PBEsol gives CoCu in P63/mmc (-0.8% uniaxial strain along [1-100]) a computed electronic band gap of 0.0 eV.
LDA gives CuPbAlAs2 in Pmmm (remark: doubtful) a volume of 25 Å^3/atom.
LDA predicts that rock-salt ZnTe in Fm-3m has a volume of 22 Å^3/atom. Experiment gives ZnTe (F-43m) a volume of 28.08 Å³/atom (diffraction).
LDA gives YScAl2N4 in P2/m (-1% biaxial strain in the (001) plane) a volume of 10 Å^3/atom.
PBE predicts that Na6CSe in P-6m2 (remark: doubtful: it includes the strain energy of another functional's geometry) has an enthalpy of formation of 0.1 eV atom⁻¹.
PET-OMat-S (machine-learned potential) predicts that ordered PbZr0.5Ti0.5O3 in I4/m (+0.8% biaxial strain in the (001) plane) has a volume of 14 Å^3/atom.
GFN1-xTB (tight binding) gives ordered W0.5Mo0.5SSe in P-6m2 (+0.5% biaxial strain in the (0001) plane) a volume of 18 Å^3/atom.
PET-OMat-S (machine-learned potential) predicts that Ti3CoSi8 in Pm-3m has an enthalpy of formation of -0.1 eV atom⁻¹.
LDA gives 15R-ZnS in R3m an enthalpy of formation of -1.0 eV atom⁻¹. Experimentally, ZnS (phase not stated) has a formation enthalpy of -1.0516 eV/atom (298.16 K).
PBEsol gives antifluorite Mg2Sn a volume of 25 Å^3/atom. In the lab, it shows a volume of 25.73 Å³/atom (diffraction).
WC gives Cd3Ag2Cu7 in P-4m2 (on the lattice of Au3Ag2Cu7) (remark: doubtful) a density of electronic states g(E) within roughly 0.4 eV on either side of the Fermi level of 0.304 states/eV per atom.
LDA gives PtNi3Ge2Si2 in Pm (at 3 GPa) a density of electronic states g(E) within roughly 0.2 eV on either side of the Fermi level of 0.295 states/eV per atom.